When CaMgPH [R-3m] (under biaxial strain of +1% in the (0001) plane) is calculated with DFT-PBEsol, the effective mass of electrons is 0.48 m0.
When CaFe5 [P6/mmm] is calculated with BEEF-vdW, the V/N is 15.0 Å³ per atom.
We ran DFT-r2SCAN on NiFe2Se4 [C2/m] (under biaxial strain of -2.25% in the (001) plane) and found that its cell parameter a is 12.66 Å, its b-axis length is 3.426 Å and its strain component in the direction normal to (001) is 1.016 %. Measurements on NiFe2Se4 (C2/m) find b = 3.54 Å (X-ray diffraction, on the paper's own axes).
We ran DFT-r2SCAN on Cu2HgSnS2Te2 [C2] and found that its cell parameter a is 12.99 Å, its b-axis length is 5.907 Å, its lattice parameter c is 5.924 Å, its density is 6.227 g/cm3, its mean nearest-neighbour distance is 2.436 Å and its angle between the a and c axes of the conventional cell is 116.0 °.
We ran LAK on Ag8Li [P-3m1] (uniaxially strained by -2.25% along [0001]) and found that its N(E) within ~0.2 eV of E_F is 0.262 states/eV per atom.
When TiMoCN [R3m] is calculated with DFT-PBEsol, the V/N is 9.8 Å³ per atom.
We ran DFT-PBEsol on LaHg2Cd [Fm-3m] (keeping the LaHg2Tl lattice) and found that its modulus of rigidity (Hill average) is 15.33 GPa, its polycrystalline Young's modulus (Hill) is 41.79 GPa, its elastic tensor component C11 is 68.32 GPa, its elastic tensor component C12 is 42.29 GPa, its elastic tensor component C44 is 17.09 GPa and its isotropic Poisson ratio (VRH) is 0.363.
When ordered Fe2NiAl0.5Ga0.5 [P-4m2] is calculated with DFT-PBEsol, the E_form is -0.24 eV/atom.
When Ti [Pm-3n] is calculated with SCAN+rVV10, the V/N is 17.4 Å³ per atom. When Ti (P63/mmc) is measured, the volume is 17.66 Å³/atom (diffraction).
When WMo3Se8 [P-6m2] (-2% biaxial strain in the (0001) plane) is calculated with HSE06+D3, the V/N is 19.5 Å³ per atom.
We ran HSE06+BSE on Mg3Nb2O8 [C2/m] (uniaxial [100] strain of -3%, laterally clamped) and found that its binding energy of the first direct exciton is 1.650 eV, its lowest bright exciton energy is 4.768 eV, its reflectance at 589 nm is 10.82 % and its RI at 589 nm is 1.980.
We ran MACE-MPA-0 (machine-learned potential) on Tl2IrBr5 [P4/mmm] and found that its E_form is -0.68 eV/atom.
When ReF6 [P-31m] is calculated with DFT-r2SCAN, the max. atomic spin moment m_s is 0.843 Bohr magnetons.
We ran GLLB-SC on LiCd2GaS4 [I-4] (under biaxial strain of +1.5% in the (001) plane) and found that its hole eff. mass (directional harmonic avg.) is 0.738 m0.
We ran DFT-PBEsol on CaFeIrGe2 [F222] (I-4m2 site ordering) (remark: doubtful: it relaxed to a cell whose proportions differ from the given one's by over 8%) and found that its V/N is 16.9 Å³ per atom.
When face-centered cubic Zr is calculated with PET-OMat-S (machine-learned potential), the elastic tensor component C44 is 36.59 GPa, the isotropic Poisson ratio (VRH) is 0.355, the polycrystalline longitudinal sound velocity is 4.265 km s⁻¹, the S-wave velocity of the polycrystalline material is 2.020 km s⁻¹ and the Debye temperature from elastic constants is 237.3 K. Measurements on Zr (P63/mmc) find a transverse speed of sound of 2.3 km/s and a Debye temperature of 291 K (calorimetric, low-temperature limit). Measurements on Zr (hexagonal, P63/mmc) find a longitudinal speed of sound of 4650 m/s (298 K). Measurements on Zr (α, hcp, P63/mmc) find a Poisson's ratio of 0.33 (polycrystal).
When PdCrO4 [Cmmm] (120° spin spiral) is calculated with DFT (LDA), the net magnetization is 0.00 μ_B/atom.
When PtInSi [P4/nmm] (uniaxially strained by +1.5% along [110]) is calculated with DFT-PBEsol, the V/N is 18.5 Å³ per atom.
When Ta2AlC MAX phase [P6_3/mmc] (at 5 GPa) is calculated with DFT-r2SCAN, the volumetric strain is -2.275 %.
We ran DFT-PBEsol on CrAl4 [I4/m] and found that its net magnetization is 0.09 μ_B/atom.
When NbCrTi4Si2C8 [Pm] is calculated with DFT-HSE06, the net magnetization is 0.19 μ_B/atom.
When K2MnBr4 [I4/mmm] is calculated with DFT-HSE06 (remark: not the ground state), the net magnetization is 0.71 μ_B/atom.
When InAl3N4 [Pm] (+3% biaxial strain in the (001) plane) is calculated with DFT-r2SCAN, the V/N is 12.1 Å³ per atom.
When In7NAs3Bi3 [R3m] (keeping the In7NAs3Sb3 lattice) is calculated with DFT-r2SCAN, the N(E) within ~0.4 eV of E_F is 0.141 states/eV per atom.
When CsCl-type CaCd is calculated with DFT-PBEsol, the N(E) within ~0.2 eV of E_F is 0.641 states/eV per atom, the Fermi-surface average of v_F is 7.039 10⁵ m/s and the energy difference ΔE with respect to the Pnma phase is -49.30 meV/atom.
When TiTaO4 [C2/m] is calculated with PBEsol+DMFT, the largest screened d-shell local moment in the paramagnetic phase is 0.489 Bohr magnetons, the largest instantaneous d-shell magnetic moment is 1.308 Bohr magnetons and the quasiparticle mass enhancement is 2.059.
When HfAl2F8 [C2/m] (+2% biaxial strain in the (010) plane, other dimensions held) is calculated with evGW@r2SCAN, the calculated energy gap is 7.62 eV.
When RbNa2Au3BiP [R3m] is calculated with DFT-r2SCAN (remark: doubtful), the effective mass of electrons is 0.24 m0.
We ran DFT-r2SCAN on Ni4CoCu3O8 [R-3m] and found that its N(E) within ~0.4 eV of E_F is 0.641 states/eV per atom, its DOS spin polarization near E_F is -38.27 % and its max. atomic spin moment m_s is 1.084 Bohr magnetons.
We ran rVV10 on CrPdP [P-62m] (spins 120° order) and found that its N(E) within ~0.2 eV of E_F is 0.867 states/eV per atom, its max. atomic spin moment m_s is 2.707 Bohr magnetons and its magnetic energy difference ΔE vs. the FM-start calculation is 178.3 meV per Cr atom.
When InVF6 [Fm-3m] (on the lattice of LuVF6) is calculated with DFT-r2SCAN, the DOS spin polarization near E_F is 100 % and the max. atomic spin moment m_s is 1.896 Bohr magnetons.
When SrPtO3 [Cmcm] is calculated with DFT-r2SCAN, the effective mass of electrons is 1.30 m0.